{"compound": "V2Se3", "space_group": "C2/c", "method": "r2SCAN", "V/N [A^3/atom]": 20.4}
{"compound": "MnLaO4", "space_group": "I41/amd", "method": "r2SCAN+U", "V/N [A^3/atom]": 14.9}
{"compound": "LuP3O9", "space_group": "Cc", "method": "r2SCAN", "V/N [A^3/atom]": 14.3, "experiment": "volume 14.19 Å³/atom (293 K, diffraction)"}
{"compound": "Zr2SeS2", "space_group": "C2/c", "method": "r2SCAN", "V/N [A^3/atom]": 21.3}
{"compound": "Ba2NiBi5", "space_group": "I4mm", "method": "r2SCAN+rVV10", "V/N [A^3/atom]": 33.8}
{"compound": "Ca4AuInN2", "space_group": "Amm2", "method": "r2SCAN", "V/N [A^3/atom]": 20.9}
{"compound": "InScMgBr6", "space_group": "P312", "method": "r2SCAN+rVV10", "V/N [A^3/atom]": 31.8}
{"compound": "Fe2Ag2Cl7", "space_group": "P21", "method": "r2SCAN+U+rVV10", "V/N [A^3/atom]": 23.9}